DFT results

PET-OMat-S (machine-learned potential) predicts that SrMnSbF (P4/nmm) (-0.75% biaxial strain in the (001) plane) (remark: doubtful: it relaxed to a cell whose proportions differ from the given one's by over 8%) has a cell volume per atom of 24 Å³ per atom.
PET-MAD-S 1.6 (machine-learned potential) predicts that ordered W0.5Mo0.5Ge0.5Si1.5 (No. 8) has a cell volume per atom of 14 Å³ per atom.
DFT-LDA gives NiRuSi2Ti2 (No. 166) a cell volume per atom of 15 Å³ per atom.
DFT (PBEsol) gives C2HfSi (No. 186) a cell volume per atom of 13 Å³ per atom.
DFT (PBE) gives BGa2InSb4 (No. 156) a cell volume per atom of 28 Å³ per atom.
In the lab, unstrained TiNiSi (Pnma) shows a volume of 13.19 Å³/atom (diffraction). DFT (PBE) gives TiNiSi (F-43m) (-0.8% uniaxial strain along [111]) a cell volume per atom of 14 Å³ per atom.
SevenNet-0+D3(BJ) (machine-learned potential) gives indium oxide chloride (No. 70) a cell volume per atom of 16 Å³ per atom.
SevenNet-l3i5 (machine-learned potential) gives Ni2Pt (No. 164) a cell volume per atom of 13 Å³ per atom.
DFT (PBEsol) predicts that Sc2InGaSe6 (R3) has a cell volume per atom of 24 Å³ per atom.
In experiments on AgCl (Fm-3m), the volume is 21.33 Å³/atom (diffraction). DFT (r2SCAN) gives silver monochloride (No. 194) a cell volume per atom of 25 Å³ per atom.
When Sc2O3 (Ia-3) is measured, the volume is 11.92 Å³/atom (diffraction). MACE-MPA-0 (machine-learned potential) predicts that scandium sesquioxide (No. 43) has a cell volume per atom of 11 Å³ per atom.
Measurements on unstrained CaB6 (Pm-3m) find a volume of 10.21 Å³/atom (diffraction). DFT (PBE) gives calcium boride (No. 221) (-1.5% strain applied along the [001] axis) a cell volume per atom of 10 Å³ per atom.
PBE+D3(BJ) gives MoS3SeTi (No. 156) a cell volume per atom of 18 Å³ per atom.
MACE-MPA-0 (machine-learned potential) gives CrMoO6 (No. 38) (-0.75% isotropic strain within the (001) plane) (remark: doubtful: it relaxed to a cell whose proportions differ from the given one's by over 8%) a cell volume per atom of 16 Å³ per atom.
PBEsol+D3(BJ) predicts that Al4Se3S (P3m1) (+1.6% biaxial strain in the (0001) plane) has a cell volume per atom of 23 Å³ per atom.
DFT-LDA gives MgPbS2 (No. 123) a cell volume per atom of 22 Å³ per atom.
DFT (PBE) predicts that HfO4Sn (No. 65) (+0.8% isotropic strain within the (001) plane) has a cell volume per atom of 13 Å³ per atom.
In the lab, CoSO4 (Pnma) at ambient pressure shows a volume of 11.45 Å³/atom (diffraction). DFT (r2SCAN) gives alpha-cobaltous sulfate (at a pressure of 3 GPa) a cell volume per atom of 11 Å³ per atom.
DFT (PBEsol) predicts that Si4TaTi3 (No. 47) has a cell volume per atom of 15 Å³ per atom.
optB86b-vdW gives Pb3SeTe2 (No. 164) (at a pressure of 1 GPa) a cell volume per atom of 32 Å³ per atom.
DFT (PBEsol) gives BrF6K2Te (No. 225) (at a pressure of 3 GPa) a cell volume per atom of 21 Å³ per atom.
DFT (r2SCAN) gives GeIrLa (No. 109) a cell volume per atom of 23 Å³ per atom.
PET-OMat-S (machine-learned potential) predicts that ordered Mo0.5W0.5O3 (No. 38) (+0.8% isotropic strain within the (001) plane) has a cell volume per atom of 14 Å³ per atom.
DFT (PBEsol) gives Pb3Si5C4 (P3m1) (at 4 GPa) a cell volume per atom of 16 Å³ per atom.
Experimentally, unstrained B2SiV5 (I4/mcm) has a volume of 11.38 Å³/atom (diffraction). DFT (PBEsol) predicts that B2SiV5 (No. 140) (+1% strain applied along the [110] axis) has a cell volume per atom of 11 Å³ per atom.
As measured, unstrained PtSe2 (P-3m1) has a volume of 20.18 Å³/atom (diffraction). vdW-DF-cx gives 1T-platinum(IV) selenide (-3% isotropic strain within the (0001) plane) a cell volume per atom of 20 Å³ per atom.
DFT (PBEsol) gives CdMnS2 (No. 156) (remark: not the ground state) a cell volume per atom of 23 Å³ per atom.
Experimentally, BN (F-43m) has a volume of 5.91 Å³/atom (diffraction). DFT-LDA gives rock-salt boron nitride a cell volume per atom of 5 Å³ per atom.
DFT (PBEsol) gives ordered Sn0.2Si0.8C (No. 119) a cell volume per atom of 11 Å³ per atom.
DFT (PBEsol) gives Cu3O12Sn4 (No. 204) a cell volume per atom of 12 Å³ per atom.
DFT-LDA predicts that ordered Mg0.5Cd0.5S (No. 156) (at a pressure of 8 GPa) has a cell volume per atom of 21 Å³ per atom.
DFT (PBE) predicts that CdCuO4Pb2 (No. 123) has a cell volume per atom of 17 Å³ per atom.